Tl₂HSBr (P2₁/m) | GW (G0W0 from HSE06) | calculated band gap E_g: 3.06 eV
LiTiRhSn (F4̄3m) | evGW0@r²SCAN | calculated band gap E_g: 1.48 eV
hexagonal graphite (carbon), ε_[11̄00] = +2%, uniaxial | HISS | calculated band gap E_g: 0.00 eV; vs experiment: unstrained C (graphite, P63/mmc): band gap 0.0 eV (0 K)
Sr₂Se₃ (I4₁md), at 4 gigapascals | mBEEF | calculated band gap E_g: 0.84 eV
ScHfCo₄ (F4̄3m) | hybrid DFT (HSE06) | calculated band gap E_g: 0.00 eV
hexagonal zirconium monoxide, ε_[11̄00] = +1.6%, uniaxial | DFT (r2SCAN) | calculated band gap E_g: 0.00 eV
ordered Cd₀.₅Zn₀.₅GeBi₂ (I4̄), ε_biax = -4.5% in the (001) plane, all other strains zero | DFT (PBEsol) | calculated band gap E_g: 0.00 eV
Ta₂WB₆ (R3̄m) | rSCAN | calculated band gap E_g: 0.00 eV
Sc₂ZrIn (P4/mmm) | hybrid DFT (HSE06) | calculated band gap E_g: 0.00 eV
ZrNb₄VN₆ (R3) | hybrid DFT (HSE06) | calculated band gap E_g: 0.00 eV
Ca2AuBi (Fm-3m), -1.5% biaxial strain in the (001) plane | DFT (PBEsol) | calculated band gap E_g: 0.00 eV
Ag₃SiF₇ (Cm), ε_biax = +4.5% in the (100) plane, all other strains zero | hybrid DFT (HSE06) | calculated band gap E_g: 3.07 eV
Sc₄GaAs₅ (Imm2) | hybrid DFT (HSE06) | calculated band gap E_g: 1.90 eV
In₃PS₃ (Cm), lattice fixed to that of In₃AsS₃ | AM05 | calculated band gap E_g: 0.40 eV
MnPdNi₁₀ (C2/m) | HSEsol | calculated band gap E_g: 0.00 eV
Ca₂AgGa (Fm3̄m) | DFT (PBEsol) | calculated band gap E_g: 0.00 eV
Co₂RhNi₃Cd₆ (Immm), lattice fixed to that of Co₂RhNi₃Zn₆ | hybrid DFT (HSE06) | calculated band gap E_g: 0.00 eV
Ga₃NP₂ (Imm2) | B1WC | calculated band gap E_g: 1.20 eV
BeCd₄Te₅ (I4̄) | M08-HX | calculated band gap E_g: 4.20 eV
BeZnSn₂As₄ (I4̄) | DFT (r2SCAN) | calculated band gap E_g: 0.80 eV
ordered Ga₀.₂₅Al₀.₇₅Sb (Pmm2) | MN15 | calculated band gap E_g: 2.53 eV
K2ThCu2S4 (C2/m), +0.5% biaxial strain in the (100) plane | hybrid DFT (HSE06) | calculated band gap E_g: 2.00 eV; vs experiment: unstrained K2ThCu2S4 (C2/m): band gap 2.17 eV (optical measurement)
Sr₂TlInBr₂Cl₄ (P1) | GW (G0W0 from PBE) | calculated band gap E_g: 5.44 eV
Pb₃SSeTe (P3m1) | SOGGA11-X | calculated band gap E_g: 2.13 eV
zinc-blende beryllium sulfide (F4̄3m) | GW (G0W0 from PBEsol) | calculated band gap E_g: 4.41 eV; vs experiment: band gap 5.5 eV
ZrTaSeTe₃ (P3m1), (0001) biaxial strain, ε = +0.5% | HISS+SOC | calculated band gap E_g: 0.00 eV
Li₂GeSSe₂ (Cmc2₁) | rSCAN | calculated band gap E_g: 2.18 eV
Mo₂RhNi (Pmmm) | r²SCAN+rVV10 | calculated band gap E_g: 0.00 eV
Ti2GaSn (I-4m2) | hybrid DFT (HSE06) | calculated band gap E_g: 0.00 eV
Ca₃SeSi₂C (Cmmm) | hybrid DFT (HSE06) | calculated band gap E_g: 0.00 eV
ST12 germanium, +2.25% [110]/[001] shear strain | hybrid DFT (HSE06) | calculated band gap E_g: 0.91 eV
zinc-blende Si₀.₅Ge₀.₅, at 4.5 gigapascals | DFT-LDA | calculated band gap E_g: 0.37 eV; vs experiment: Si0.5Ge0.5 (alloy, amorphous): optical gap 1.45 eV (film, hydrogenated a-Si,Ge:H, about 50 at.% Ge, glow discharge, Tauc plot)